First-principles data

Calculations on Ca5In2Sb6 (Pbam) with r²SCAN+rVV10 yield a lattice contribution to the thermal conductivity along a at 300 K (Boltzmann transport, r2SCAN functional) of 1.11 W m⁻¹ K⁻¹, a κL along b at 300 K (r2SCAN, phonon BTE) of 1.12 W m⁻¹ K⁻¹, a c-axis κ_lat at 300 K from first-principles Boltzmann transport (r²SCAN) of 2.03 W m⁻¹ K⁻¹, a thermal-conductivity-weighted median phonon mean free path at 300 K from r2SCAN BTE calculations of 21.9 nm, an average lattice thermal conductivity κL at 300 K without isotope scattering (Boltzmann transport equation, r2SCAN) of 1.43 W m⁻¹ K⁻¹ and a 4-phonon to total scattering rate ratio for heat-carrying modes (phonon BTE, r2SCAN, 300 K) of 8.0 %. In the lab, it shows a thermal conductivity of 1.4 W/(m K) (300 K) and a thermal conductivity of 1.1 W/(m K) (polycrystal, 320 K, less the electrons' part). Calculations on CdI2-type silicon(IV) sulfide with r²SCAN+rVV10 yield a lattice contribution to the thermal conductivity along a at 300 K (Boltzmann transport, r2SCAN functional) of 35.53 W m⁻¹ K⁻¹, a κL along b at 300 K (r2SCAN, phonon BTE) of 35.53 W m⁻¹ K⁻¹, a c-axis κ_lat at 300 K from first-principles Boltzmann transport (r²SCAN) of 2.90 W m⁻¹ K⁻¹, a thermal-conductivity-weighted median phonon mean free path at 300 K from r2SCAN BTE calculations of 29.9 nm, an average lattice thermal conductivity κL at 300 K without isotope scattering (Boltzmann transport equation, r2SCAN) of 24.99 W m⁻¹ K⁻¹ and a 4-phonon to total scattering rate ratio for heat-carrying modes (phonon BTE, r2SCAN, 300 K) of 4.0 %. With r2SCAN meta-GGA, we obtain for K₃Ta₃O₁₂B₂ (No. 189) a lattice contribution to the thermal conductivity along a at 300 K (Boltzmann transport, r2SCAN functional) of 1.32 W m⁻¹ K⁻¹, a κL along b at 300 K (r2SCAN, phonon BTE) of 1.32 W m⁻¹ K⁻¹, a c-axis κ_lat at 300 K from first-principles Boltzmann transport (r²SCAN) of 4.20 W m⁻¹ K⁻¹, a thermal-conductivity-weighted median phonon mean free path at 300 K from r2SCAN BTE calculations of 5.1 nm, an average lattice thermal conductivity κL at 300 K without isotope scattering (Boltzmann transport equation, r2SCAN) of 2.30 W m⁻¹ K⁻¹ and a 4-phonon to total scattering rate ratio for heat-carrying modes (phonon BTE, r2SCAN, 300 K) of 21.0 %. Calculations on AcAs (No. 225) with r2SCAN meta-GGA yield a lattice contribution to the thermal conductivity along a at 300 K (Boltzmann transport, r2SCAN functional) of 10.07 W m⁻¹ K⁻¹, a κL along b at 300 K (r2SCAN, phonon BTE) of 10.07 W m⁻¹ K⁻¹, a c-axis κ_lat at 300 K from first-principles Boltzmann transport (r²SCAN) of 10.07 W m⁻¹ K⁻¹, a thermal-conductivity-weighted median phonon mean free path at 300 K from r2SCAN BTE calculations of 48.2 nm, an average lattice thermal conductivity κL at 300 K without isotope scattering (Boltzmann transport equation, r2SCAN) of 10.07 W m⁻¹ K⁻¹ and a 4-phonon to total scattering rate ratio for heat-carrying modes (phonon BTE, r2SCAN, 300 K) of 12.0 %. With r2SCAN meta-GGA, we obtain for β-trigermanium tetranitride a lattice contribution to the thermal conductivity along a at 300 K (Boltzmann transport, r2SCAN functional) of 38.95 W m⁻¹ K⁻¹, a κL along b at 300 K (r2SCAN, phonon BTE) of 38.95 W m⁻¹ K⁻¹, a c-axis κ_lat at 300 K from first-principles Boltzmann transport (r²SCAN) of 104.79 W m⁻¹ K⁻¹, a thermal-conductivity-weighted median phonon mean free path at 300 K from r2SCAN BTE calculations of 88.4 nm, an average lattice thermal conductivity κL at 300 K without isotope scattering (Boltzmann transport equation, r2SCAN) of 70.61 W m⁻¹ K⁻¹ and a 4-phonon to total scattering rate ratio for heat-carrying modes (phonon BTE, r2SCAN, 300 K) of 5.9 %. With r²SCAN+rVV10, we obtain for LuBiTe3 (R3m) a lattice contribution to the thermal conductivity along a at 300 K (Boltzmann transport, r2SCAN functional) of 2.86 W m⁻¹ K⁻¹, a κL along b at 300 K (r2SCAN, phonon BTE) of 2.86 W m⁻¹ K⁻¹, a c-axis κ_lat at 300 K from first-principles Boltzmann transport (r²SCAN) of 0.90 W m⁻¹ K⁻¹, a thermal-conductivity-weighted median phonon mean free path at 300 K from r2SCAN BTE calculations of 43.6 nm, an average lattice thermal conductivity κL at 300 K without isotope scattering (Boltzmann transport equation, r2SCAN) of 2.22 W m⁻¹ K⁻¹ and a 4-phonon to total scattering rate ratio for heat-carrying modes (phonon BTE, r2SCAN, 300 K) of 6.7 %. With r2SCAN meta-GGA, we obtain for BiLuO₃ (No. 161) a lattice contribution to the thermal conductivity along a at 300 K (Boltzmann transport, r2SCAN functional) of 3.51 W m⁻¹ K⁻¹, a κL along b at 300 K (r2SCAN, phonon BTE) of 3.51 W m⁻¹ K⁻¹, a c-axis κ_lat at 300 K from first-principles Boltzmann transport (r²SCAN) of 3.58 W m⁻¹ K⁻¹, a thermal-conductivity-weighted median phonon mean free path at 300 K from r2SCAN BTE calculations of 35.4 nm, an average lattice thermal conductivity κL at 300 K without isotope scattering (Boltzmann transport equation, r2SCAN) of 3.53 W m⁻¹ K⁻¹ and a 4-phonon to total scattering rate ratio for heat-carrying modes (phonon BTE, r2SCAN, 300 K) of 12.1 %. Calculations on SnCdCu₂TeSe₃ (No. 8) with r²SCAN+rVV10 (remark: without scattering by electrons) yield a lattice contribution to the thermal conductivity along a at 300 K (Boltzmann transport, r2SCAN functional) of 4.29 W m⁻¹ K⁻¹, a κL along b at 300 K (r2SCAN, phonon BTE) of 4.29 W m⁻¹ K⁻¹, a c-axis κ_lat at 300 K from first-principles Boltzmann transport (r²SCAN) of 3.85 W m⁻¹ K⁻¹, an average lattice thermal conductivity κL at 300 K without isotope scattering (Boltzmann transport equation, r2SCAN) of 4.11 W m⁻¹ K⁻¹ and a highest principal lattice thermal conductivity (LTC) at 300 K from an r2SCAN phonon BTE calculation of 4.29 W m⁻¹ K⁻¹. Calculations on Cd2Si2BiAs3 (C2) with r2SCAN meta-GGA yield a lattice contribution to the thermal conductivity along a at 300 K (Boltzmann transport, r2SCAN functional) of 3.43 W m⁻¹ K⁻¹, a κL along b at 300 K (r2SCAN, phonon BTE) of 3.25 W m⁻¹ K⁻¹, a c-axis κ_lat at 300 K from first-principles Boltzmann transport (r²SCAN) of 3.95 W m⁻¹ K⁻¹, a thermal-conductivity-weighted median phonon mean free path at 300 K from r2SCAN BTE calculations of 153.7 nm, an average lattice thermal conductivity κL at 300 K without isotope scattering (Boltzmann transport equation, r2SCAN) of 3.57 W m⁻¹ K⁻¹ and a 4-phonon to total scattering rate ratio for heat-carrying modes (phonon BTE, r2SCAN, 300 K) of 14.3 %. Calculations on InMgAgTe₃ (No. 8) with r²SCAN+rVV10 yield a lattice contribution to the thermal conductivity along a at 300 K (Boltzmann transport, r2SCAN functional) of 1.67 W m⁻¹ K⁻¹, a κL along b at 300 K (r2SCAN, phonon BTE) of 2.05 W m⁻¹ K⁻¹, a c-axis κ_lat at 300 K from first-principles Boltzmann transport (r²SCAN) of 1.56 W m⁻¹ K⁻¹, a thermal-conductivity-weighted median phonon mean free path at 300 K from r2SCAN BTE calculations of 53.9 nm, an average lattice thermal conductivity κL at 300 K without isotope scattering (Boltzmann transport equation, r2SCAN) of 1.78 W m⁻¹ K⁻¹ and a 4-phonon to total scattering rate ratio for heat-carrying modes (phonon BTE, r2SCAN, 300 K) of 31.2 %. With r2SCAN meta-GGA, we obtain for Ga₂Ca₃N₄ (No. 15) a lattice contribution to the thermal conductivity along a at 300 K (Boltzmann transport, r2SCAN functional) of 4.40 W m⁻¹ K⁻¹, a κL along b at 300 K (r2SCAN, phonon BTE) of 4.42 W m⁻¹ K⁻¹, a c-axis κ_lat at 300 K from first-principles Boltzmann transport (r²SCAN) of 5.26 W m⁻¹ K⁻¹, a thermal-conductivity-weighted median phonon mean free path at 300 K from r2SCAN BTE calculations of 43.7 nm, an average lattice thermal conductivity κL at 300 K without isotope scattering (Boltzmann transport equation, r2SCAN) of 4.73 W m⁻¹ K⁻¹ and a 4-phonon to total scattering rate ratio for heat-carrying modes (phonon BTE, r2SCAN, 300 K) of 10.6 %. Calculations on NpNd₆O₁₂ (No. 148) with r2SCAN meta-GGA (remark: without scattering by spins) yield a lattice contribution to the thermal conductivity along a at 300 K (Boltzmann transport, r2SCAN functional) of 4.39 W m⁻¹ K⁻¹, a κL along b at 300 K (r2SCAN, phonon BTE) of 4.39 W m⁻¹ K⁻¹, a c-axis κ_lat at 300 K from first-principles Boltzmann transport (r²SCAN) of 5.53 W m⁻¹ K⁻¹, an average lattice thermal conductivity κL at 300 K without isotope scattering (Boltzmann transport equation, r2SCAN) of 4.79 W m⁻¹ K⁻¹ and a highest principal lattice thermal conductivity (LTC) at 300 K from an r2SCAN phonon BTE calculation of 5.53 W m⁻¹ K⁻¹. Calculations on LiAlSi2O6 (C2/c) with r2SCAN meta-GGA yield a lattice contribution to the thermal conductivity along a at 300 K (Boltzmann transport, r2SCAN functional) of 3.69 W m⁻¹ K⁻¹, a κL along b at 300 K (r2SCAN, phonon BTE) of 3.89 W m⁻¹ K⁻¹, a c-axis κ_lat at 300 K from first-principles Boltzmann transport (r²SCAN) of 6.38 W m⁻¹ K⁻¹, a thermal-conductivity-weighted median phonon mean free path at 300 K from r2SCAN BTE calculations of 12.9 nm, an average lattice thermal conductivity κL at 300 K without isotope scattering (Boltzmann transport equation, r2SCAN) of 4.68 W m⁻¹ K⁻¹ and a 4-phonon to total scattering rate ratio for heat-carrying modes (phonon BTE, r2SCAN, 300 K) of 21.0 %. When it is measured, the thermal conductivity is 5.65 W/(m K) (spodumene, 298 K, natural). With r²SCAN+rVV10, we obtain for AsS₂ (No. 4) a lattice contribution to the thermal conductivity along a at 300 K (Boltzmann transport, r2SCAN functional) of 1.68 W m⁻¹ K⁻¹, a κL along b at 300 K (r2SCAN, phonon BTE) of 1.21 W m⁻¹ K⁻¹, a c-axis κ_lat at 300 K from first-principles Boltzmann transport (r²SCAN) of 1.93 W m⁻¹ K⁻¹, a thermal-conductivity-weighted median phonon mean free path at 300 K from r2SCAN BTE calculations of 25.2 nm, an average lattice thermal conductivity κL at 300 K without isotope scattering (Boltzmann transport equation, r2SCAN) of 1.69 W m⁻¹ K⁻¹ and a 4-phonon to total scattering rate ratio for heat-carrying modes (phonon BTE, r2SCAN, 300 K) of 6.0 %. With r2SCAN meta-GGA, we obtain for Ga₂GeS (No. 122) a lattice contribution to the thermal conductivity along a at 300 K (Boltzmann transport, r2SCAN functional) of 9.36 W m⁻¹ K⁻¹, a κL along b at 300 K (r2SCAN, phonon BTE) of 9.36 W m⁻¹ K⁻¹, a c-axis κ_lat at 300 K from first-principles Boltzmann transport (r²SCAN) of 9.29 W m⁻¹ K⁻¹, a thermal-conductivity-weighted median phonon mean free path at 300 K from r2SCAN BTE calculations of 108.0 nm, an average lattice thermal conductivity κL at 300 K without isotope scattering (Boltzmann transport equation, r2SCAN) of 9.50 W m⁻¹ K⁻¹ and a 4-phonon to total scattering rate ratio for heat-carrying modes (phonon BTE, r2SCAN, 300 K) of 7.8 %. With r²SCAN+rVV10, we obtain for ordered Mg₀.₂Cd₀.₈Se (No. 82) a lattice contribution to the thermal conductivity along a at 300 K (Boltzmann transport, r2SCAN functional) of 4.53 W m⁻¹ K⁻¹, a κL along b at 300 K (r2SCAN, phonon BTE) of 4.53 W m⁻¹ K⁻¹, a c-axis κ_lat at 300 K from first-principles Boltzmann transport (r²SCAN) of 3.85 W m⁻¹ K⁻¹, a thermal-conductivity-weighted median phonon mean free path at 300 K from r2SCAN BTE calculations of 170.4 nm, an average lattice thermal conductivity κL at 300 K without isotope scattering (Boltzmann transport equation, r2SCAN) of 4.35 W m⁻¹ K⁻¹ and a 4-phonon to total scattering rate ratio for heat-carrying modes (phonon BTE, r2SCAN, 300 K) of 21.8 %.